Calculated properties

formula, space group, case, method, remark, result, measured
cubic Ta₄C₃N, Pm3̄m, -, PET-OMAD-S (machine-learned potential), -, cell volume per atom 10.8 Å³ per atom, -
orthorhombic CaCd₂S₃, Cmmm, -, GGA-PBEsol, -, cell volume per atom 23.6 Å³ per atom, -
PbSi3CGe3, Pmm2, -, PET-OMat-S (machine-learned potential), -, cell volume per atom 20.9 Å³ per atom, -
orthorhombic CoNi₃Si₄, Pmc2₁, under biaxial strain of +0.8% in the (001) plane, SevenNet-l3i5 (machine-learned potential), -, cell volume per atom 12.2 Å³ per atom, -
NiWO4, P2/c, +1% uniaxial strain along [100], LDA+U, not the ground state, max. atomic spin moment ms 1.777 Bohr magnetons, "NiWO4 (P2/c): ordered moment = 2.25 μB (for Ni, by neutron diffraction, on a single crystal)"
Au, Fm-3m, -, r2SCAN meta-GGA, -, cell volume per atom 17.5 Å³ per atom, "volume = 16.88 Å³/atom (293 K, diffraction)"
trigonal ordered Mg₀.₂₅Zn₀.₇₅O, P3m1, under biaxial strain of +1% in the (0001) plane, GGA-PBE, doubtful, one-third of the trace of the high-frequency dielectric tensor 4.457, -
chalcopyrite zinc germanium diarsenide, I4̄2d, -, PET-OMAD-S (machine-learned potential), -, B0 65 GPa, -
tetragonal BaCa₂Sn₃O₉, P4/mmm, with the lattice vectors of BaSr₂Sn₃O₉, vdW-DF-cx, -, orientationally averaged effective hole mass (harmonic average) 1.528 m_0, -
Li8PbO6, R-3, +6.75% shear strain between [1-100] and [0001], GGA-PBEsol, without LO-TO splitting, top zone-centre optical mode 635 1/cm, -
rhombohedral CoPtSi₄, R3̄m, -, PET-OMat-S (machine-learned potential), -, formation energy -0.44 eV/atom, -
tetragonal Ta₃WMo₄N₄, P4mm, under biaxial strain of +1.5% in the (001) plane, PET-MAD-S 1.6 (machine-learned potential), -, elastic strain energy 9.229 meV/atom; direction-averaged in-plane stress σip (positive for tension) 7.835 GPa, -
Nd4Fe10ZnGe3, R-3m, -, GGA-PBE, -, unit-cell edge length a 5.331 Å; unit-cell parameter c 36.54 Å, -
tetragonal AgIn₃As₂Se₂, P4̄m2, -, GGA-PBEsol, -, cell volume per atom 27.8 Å³ per atom, -
rock-salt indium mononitride, Fm3̄m, under uniaxial strain of +1.5% in the [001] direction, GGA-PBEsol, without LO-TO splitting, top zone-centre optical mode 294 1/cm, "InN (F-43m): highest zone-centre phonon = 457 cm⁻¹ (film, Raman scattering)"
wurtzite boron monophosphide, -, -, GGA-PBE, -, unit-cell edge length a 3.198 Å; unit-cell parameter c 5.303 Å; ρ_calc 2.954 g/cm³; average nearest-neighbor distance 1.963 Å; shortest B–neighbor distance in the first coordination shell 1.963 Å; first-shell B bond distance (max.) 1.985 Å, "BP (sphalerite, F-43m): density = 2.97 g/cm³ (theoretical (X-ray) density)"
monoclinic ordered Ge₀.₅Si₄.₅C₂, Cm, -, GGA-PBEsol, -, formation energy 0.18 eV/atom, -
rhombohedral Sn₃ZnO₄, R3m, P = 0.5 GPa, r2SCAN+rVV10, -, theoretical VBM–CBM gap 1.33 eV, -
tetragonal CaOsO₃, I4/mcm, under uniaxial strain of +2.25% in the [110] direction, GGA-PBE, -, ⟨ε⊥⟩ -0.550 %, -
rhombohedral ordered RuSi₀.₂₅Ge₀.₇₅, R3, with the lattice vectors of Co₄SiGe₃, GGA-PBEsol, -, GH 172.5 GPa; modulus of elasticity (Hill average) 461.1 GPa; C11 715.6 GPa; C12 353.9 GPa; C13 345.3 GPa, -
tetragonal Na₂PtH₄, I4/mmm, -, GGA-PBEsol, -, ρ_calc 4.547 g/cm³; average nearest-neighbor distance 1.888 Å; unit-cell edge length a 5.190 Å; unit-cell parameter c 6.646 Å; average distance from the Na site to its 8 nearest neighbors 2.482 Å, "a = 5.274, c = 6.788 Å (powder diffraction)"
wurtzite aluminum monophosphide, -, -, GGA-PBE, -, unit-cell edge length a 3.888 Å; unit-cell parameter c 6.382 Å; ρ_calc 2.304 g/cm³; average nearest-neighbor distance 2.382 Å; shortest P–neighbor distance in the first coordination shell 2.382 Å; first-shell P bond distance (max.) 2.392 Å, "AlP (zincblende, F-43m): density = 2.38 g/cm³"
Ni5Ge2Si3, C2/m, -, DFT-LDA, -, density of states within about 0.2 eV of the Fermi energy 0.469 states/eV per atom, -
GaN, P63/mmc, -, HSE06 hybrid DFT, -, theoretical VBM–CBM gap 2.43 eV, "GaN (2H, P63mc): band gap = 3.39 eV (direct)"
trigonal Hf₃VC₂N₂, P3m1, -, PET-OMAD-S (machine-learned potential), -, cell volume per atom 11.4 Å³ per atom, -
orthorhombic GeIn₂S₂Te₂, Imm2, -, DFT-LDA, doubtful: it includes the strain energy of another functional's geometry, formation energy -0.26 eV/atom, -
In3NP2, P3m1, -, PET-MAD-S 1.6 (machine-learned potential), -, B0 80 GPa, -
LiSbS2, P3m1, -, GGA-PBEsol, -, theoretical VBM–CBM gap 0.44 eV, -
tetragonal ordered Cd₀.₆Zn₀.₄O, I4/mmm, -, DFT-LDA, -, formation energy -1.25 eV/atom, -
L10 PtPd, -, -, EAM (force field), -, energy relative to the ordered R3̄m structure 13.94 meV/atom, -
sinoite (disilicon dinitride oxide), -, "(001) in-plane biaxial strain of +1%, no out-of-plane cell relaxation", revPBE+D3(BJ), -, orientationally averaged effective hole mass (harmonic average) 2.712 m_0; elastic strain energy 1.775 meV/atom; direction-averaged in-plane stress σip (positive for tension) 2.707 GPa, -
CuPt-ordered In₀.₅Ga₀.₅P, R3m, -, WC, -, cell volume per atom 23.1 Å³ per atom, -